First-principles data

KClF2 (space group R-3m)
functional: PET-MAD-S 1.6 (machine-learned potential)
c44: 13.41 GPa
νH: 0.362
longitudinal sound velocity vl (polycrystalline): 3.798 km s⁻¹
transverse elastic wave velocity in the polycrystal: 1.768 km s⁻¹
Debye temperature ΘD from the average sound velocity: 229.2 K

LiInPCl (space group P-6m2)
functional: PBE
average DOS within approximately ±0.2 eV of the Fermi level: 0.873 states/eV per atom
mean carrier speed at the Fermi energy: 2.233 10⁵ m/s

W₃MoO₁₂ (space group Pmm2), +2.25% biaxial strain in (001), no Poisson relaxation
functional: PET-MAD-S 1.6 (machine-learned potential)
elastic strain energy: 19.55 meV per atom
average in-plane stress (tensile positive): 9.627 GPa

BaFe2TiO6 (space group R3), on the lattice of BaFe2HfO6
functional: PBEsol
magnetization M: 0.0 μB/atom

LiCuGa₂S₄ (space group Aem2)
functional: PBEsol
theoretical density: 3.701 g/cm3
lattice parameter a: 7.596 Å
cell length b: 7.521 Å

SnTe, sheet
functional: LDA
remark: doubtful
electron effective mass: 0.07 m_0

cobalt (Co) (space group Fm-3m)
functional: PBE
c12: 172.8 GPa
c44: 149.7 GPa
maximum site-projected spin moment: 1.755 μB
experiment: C12 160 GPa (298 K), C44 92 GPa (298 K); Co (cubic close-packed (fcc), nanocrystalline, Fm-3m): ordered moment 1.8 μB (film, 21.6 nm, for Co, 300 K, SQUID magnetometry)

MoCrO4 (space group Cmm2)
functional: PBE
lattice parameter a: 6.548 Å
cell length b: 6.745 Å
lattice parameter c: 2.866 Å
theoretical density: 5.560 g/cm3
⟨dNN⟩: 1.947 Å
shortest center-to-vertex distance in the O coordination polyhedron: 1.930 Å

PtNiGa₂ (space group P4/mmm), -1.2% (001) biaxial strain
functional: PBEsol
volume per atom: 13 Å3/atom

VPt₂Se₆ (space group C2/m)
functional: PBE+rVV10L
calculated Eg: 0.0 eV

NiAs-type chromium antimonide (space group P6₃/mmc), relaxed from Pnma
functional: MACE-MPA-0 (machine-learned potential)
ΔEf: 0.1 eV per atom
experiment: formation enthalpy -5.999 kJ/mol (powder, 298 K, high-temperature direct synthesis calorimetry)

HfZrAu2Al2 (space group P-62m)
functional: PET-OMat-S (machine-learned potential)
lowest optical phonon frequency at Γ (imaginary shown as negative): 74.99 cm-1

CdC₆ (space group P6/mmm), 1.5 GPa
functional: GFN1-xTB (tight binding)
volume per atom: 15 Å3/atom

Ta₂NbWSe₈ (space group P-1)
functional: r2SCAN
remark: doubtful: it includes the strain energy of another functional's geometry
ΔEf: -0.6 eV per atom

In₃Ga₂Sb₅ (space group Cm)
functional: PET-MAD-S 1.6+D3(BJ) (machine-learned potential)
ΔEf: -0.2 eV per atom

Sc₂InN₃ (space group Immm), +2.4% biaxial strain in (001), no Poisson relaxation
functional: PBEsol
calculated min. direct gap: 1.668 eV